AuCl3 (gold(III) chloride) in P21/c, no. 14 / r2SCAN+rVV10 / volume: 25.6 Å³/atom [experiment: volume 26.81 Å³/atom (diffraction)]
NaNi2O6Sc in P21/m, no. 11 / PBE / volume: 9.5 Å³/atom
Ni3O4 in C2/m, no. 12 / r2SCAN+U / density: 5.83 g/cm³ / states at Fermi level: 0.09 per eV per atom
VIr2 in Immm / PBE / density: 17.09 g/cm³ / energy above competing phases: 148 meV/atom / cohesive energy: 7.05 eV/atom / states at Fermi level: 0.96 per eV per atom